DFT results

| Compound | Space group | measured | Functional | Remark | Result |
|---|---|---|---|---|---|
| trigonal sodium calcium lanthanum fluoride NaCaLaF₆ | P3, #143 | - | r²SCAN | - | rate of change of the band gap with pressure 36.5 meV/GPa; calculated derivative of the band gap with respect to ln V -2.86 eV; calculated slope of the minimum direct gap vs. ln(V/V_0) -2.63 eV; K 78.5 GPa |
| monoclinic barium tin sulfide BaSnS₃ | C2/c, #15 | - | r2SCAN+rVV10 | - | rate of change of the band gap with pressure -24.6 meV/GPa; calculated derivative of the band gap with respect to ln V 1.06 eV; calculated slope of the minimum direct gap vs. ln(V/V_0) 0.25 eV; K 43.1 GPa |
| CeVO3 | P21/c | - | r2SCAN+U | - | rate of change of the band gap with pressure 0.2 meV/GPa; calculated derivative of the band gap with respect to ln V -0.04 eV; calculated slope of the minimum direct gap vs. ln(V/V_0) -0.39 eV; fractional change in magnetic moment per fractional change in volume 0.24; K 181 GPa |
| monoclinic CuNb(PO₄)₂ | P2₁/m, #11 | - | r²SCAN | - | rate of change of the band gap with pressure 21.7 meV/GPa; calculated derivative of the band gap with respect to ln V -0.86 eV; calculated slope of the minimum direct gap vs. ln(V/V_0) 1.43 eV; K 39.6 GPa |
| Sr2YTaO6 | C2/m | - | r²SCAN | - | rate of change of the band gap with pressure 16.5 meV/GPa; calculated derivative of the band gap with respect to ln V -2.46 eV; K 149 GPa |
| TiCl3 | C2/c | - | r2SCAN+U+rVV10 | - | rate of change of the band gap with pressure -85.9 meV/GPa; calculated derivative of the band gap with respect to ln V 1.46 eV; calculated slope of the minimum direct gap vs. ln(V/V_0) 0.79 eV; fractional change in magnetic moment per fractional change in volume 0.08; K 17.0 GPa |
| monoclinic silver gold fluoride AgAu₂F₈ | P2₁/c, #14 | - | r²SCAN | - | rate of change of the band gap with pressure -20.6 meV/GPa; calculated derivative of the band gap with respect to ln V 0.46 eV; calculated slope of the minimum direct gap vs. ln(V/V_0) 0.38 eV; fractional change in magnetic moment per fractional change in volume 0.12; K 22.4 GPa |
| cubic magnesium cobalt sulfide (MgCo₂S₄) | Fd-3m, #227 | - | r²SCAN | - | rate of change of the band gap with pressure -10.6 meV/GPa; calculated derivative of the band gap with respect to ln V 1.14 eV; calculated slope of the minimum direct gap vs. ln(V/V_0) 0.68 eV; K 107 GPa |
| orthorhombic strontium magnesium antimonide Sr₂MgSb₂ | Cmc2₁, #36 | - | r2SCAN+rVV10 | - | rate of change of the band gap with pressure -109 meV/GPa; calculated derivative of the band gap with respect to ln V 3.58 eV; calculated slope of the minimum direct gap vs. ln(V/V_0) 3.24 eV; K 32.8 GPa |
| tetragonal sodium borohydride (NaBH₄) | P4₂/nmc, #137 | bulk modulus = 22.2 GPa (tetragonal) | r²SCAN | - | rate of change of the band gap with pressure -26.1 meV/GPa; calculated derivative of the band gap with respect to ln V 0.58 eV; calculated slope of the minimum direct gap vs. ln(V/V_0) 0.55 eV; K 22.2 GPa |
| Y2ZrS5 | Pnma | - | r²SCAN | - | rate of change of the band gap with pressure -15.3 meV/GPa; calculated derivative of the band gap with respect to ln V 1.37 eV; calculated slope of the minimum direct gap vs. ln(V/V_0) 1.37 eV; K 89.3 GPa |
| tetragonal TbSF | P4/nmm, #129 | - | r²SCAN | 4f levels left out | rate of change of the band gap with pressure -24.2 meV/GPa; calculated derivative of the band gap with respect to ln V 2.84 eV; calculated slope of the minimum direct gap vs. ln(V/V_0) 2.84 eV; K 117 GPa |
| orthorhombic calcium manganese nitride Ca₃MnN₃ | Cmcm, #63 | - | r²SCAN | - | rate of change of the band gap with pressure 0.6 meV/GPa; calculated derivative of the band gap with respect to ln V -0.06 eV; calculated slope of the minimum direct gap vs. ln(V/V_0) 1.19 eV; fractional change in magnetic moment per fractional change in volume 0.65; K 95.3 GPa |
| triclinic ordered Sr₀.₅Ca₀.₅AlSiN₃ | P1, #1 | - | r²SCAN | - | rate of change of the band gap with pressure 2.0 meV/GPa; calculated derivative of the band gap with respect to ln V -0.35 eV; calculated slope of the minimum direct gap vs. ln(V/V_0) -0.35 eV; K 175 GPa |
| Ca4As2Te | Fd-3m | - | r2SCAN+rVV10 | - | rate of change of the band gap with pressure -4.5 meV/GPa; calculated derivative of the band gap with respect to ln V 0.16 eV; calculated slope of the minimum direct gap vs. ln(V/V_0) 0.14 eV; K 36.2 GPa |
| tetragonal tritin tetroxide (Sn₃O₄) | P4₂/mbc, #135 | - | r²SCAN | - | rate of change of the band gap with pressure 4.8 meV/GPa; calculated derivative of the band gap with respect to ln V -0.31 eV; calculated slope of the minimum direct gap vs. ln(V/V_0) -0.95 eV; K 64.4 GPa |
| monoclinic Ge(BF₄)₂ | C2, #5 | - | r2SCAN+rVV10 | - | rate of change of the band gap with pressure -47.5 meV/GPa; calculated derivative of the band gap with respect to ln V 1.23 eV; calculated slope of the minimum direct gap vs. ln(V/V_0) 0.54 eV; K 25.9 GPa |
| orthorhombic NH₄CH₂O₂N | Ibam, #72 | - | r2SCAN+rVV10 | - | rate of change of the band gap with pressure 165 meV/GPa; calculated derivative of the band gap with respect to ln V -4.11 eV; calculated slope of the minimum direct gap vs. ln(V/V_0) -3.91 eV; K 24.9 GPa |
| tetragonal intermetallic Hf₂ZrNi₄Bi₄ | I-42m, #121 | - | r²SCAN | - | rate of change of the band gap with pressure 11.4 meV/GPa; calculated derivative of the band gap with respect to ln V -1.21 eV; calculated slope of the minimum direct gap vs. ln(V/V_0) -1.42 eV; K 106 GPa |
| C4H7BrINS2 | Cc | - | r2SCAN+rVV10 | - | rate of change of the band gap with pressure -27.3 meV/GPa; calculated derivative of the band gap with respect to ln V 0.36 eV; calculated slope of the minimum direct gap vs. ln(V/V_0) 0.36 eV; K 13.1 GPa |
| BaCaAsF | P4/nmm | - | r2SCAN+rVV10 | - | rate of change of the band gap with pressure 6.0 meV/GPa; calculated derivative of the band gap with respect to ln V -0.23 eV; calculated slope of the minimum direct gap vs. ln(V/V_0) -0.20 eV; K 38.1 GPa |
| monoclinic Cu₂SiSe₃ | Cc, #9 | - | r²SCAN | - | rate of change of the band gap with pressure 59.7 meV/GPa; calculated derivative of the band gap with respect to ln V -4.29 eV; calculated slope of the minimum direct gap vs. ln(V/V_0) -4.29 eV; K 71.9 GPa |
| rhombohedral Cu₃TaTeS₃ | R3m, #160 | - | r²SCAN | - | rate of change of the band gap with pressure -20.3 meV/GPa; calculated derivative of the band gap with respect to ln V 0.85 eV; calculated slope of the minimum direct gap vs. ln(V/V_0) 0.85 eV; K 41.9 GPa |
| triclinic potassium titanium bromide KTiBr₃ | P1, #1 | - | r2SCAN+U+rVV10 | - | rate of change of the band gap with pressure 127 meV/GPa; calculated derivative of the band gap with respect to ln V -2.00 eV; calculated slope of the minimum direct gap vs. ln(V/V_0) -1.97 eV; fractional change in magnetic moment per fractional change in volume 0.14; K 15.7 GPa |
| scheelite-type lead tungstate | - | pressure slope of the gap = -62 meV/GPa (at room temperature, by optical absorption, on a single crystal), bulk modulus = 64 GPa (scheelite, 298 K, isothermal, K' fixed at 4, high-pressure X-ray diffraction) | r²SCAN | - | rate of change of the band gap with pressure -64.2 meV/GPa; calculated derivative of the band gap with respect to ln V 4.87 eV; calculated slope of the minimum direct gap vs. ln(V/V_0) 4.21 eV; K 75.9 GPa |
| triclinic C₂₆H₂₀Mn₂N₄O₁₂P₂ | P-1, #2 | - | r2SCAN+rVV10 | - | rate of change of the band gap with pressure -127 meV/GPa; calculated derivative of the band gap with respect to ln V 2.06 eV; calculated slope of the minimum direct gap vs. ln(V/V_0) 1.94 eV; fractional change in magnetic moment per fractional change in volume -0.01; K 16.2 GPa |
| monoclinic C₅H₆OS₂ | P2₁/c, #14 | - | r2SCAN+rVV10 | - | rate of change of the band gap with pressure -122 meV/GPa; calculated derivative of the band gap with respect to ln V 1.37 eV; calculated slope of the minimum direct gap vs. ln(V/V_0) 1.06 eV; K 11.2 GPa |
| tetragonal gadolinium fluorosulfide (GdSF) | P4/nmm, #129 | - | r²SCAN | - | rate of change of the band gap with pressure -23.1 meV/GPa; calculated derivative of the band gap with respect to ln V 2.57 eV; calculated slope of the minimum direct gap vs. ln(V/V_0) 2.57 eV; fractional change in magnetic moment per fractional change in volume 0.01; K 111 GPa |
| trigonal CaBr₂·6H₂O | P321, #150 | - | r2SCAN+rVV10 | - | rate of change of the band gap with pressure 93.2 meV/GPa; calculated derivative of the band gap with respect to ln V -2.37 eV; calculated slope of the minimum direct gap vs. ln(V/V_0) -2.37 eV; K 25.4 GPa |
| monoclinic EuBS₃O₁₂ | C2/c, #15 | - | r²SCAN | - | rate of change of the band gap with pressure 62.8 meV/GPa; calculated derivative of the band gap with respect to ln V -3.04 eV; calculated slope of the minimum direct gap vs. ln(V/V_0) -3.03 eV; fractional change in magnetic moment per fractional change in volume 0.19; K 48.4 GPa |
| orthorhombic potassium niobium selenide K₃NbSe₄ | Pnma, #62 | - | r2SCAN+rVV10 | - | rate of change of the band gap with pressure -25.0 meV/GPa; calculated derivative of the band gap with respect to ln V 0.47 eV; calculated slope of the minimum direct gap vs. ln(V/V_0) 0.47 eV; K 18.9 GPa |
| triclinic CsCa(N₃)₃·H₂O | P-1, #2 | - | r²SCAN | - | rate of change of the band gap with pressure -25.8 meV/GPa; calculated derivative of the band gap with respect to ln V 0.42 eV; calculated slope of the minimum direct gap vs. ln(V/V_0) 0.32 eV; K 16.2 GPa |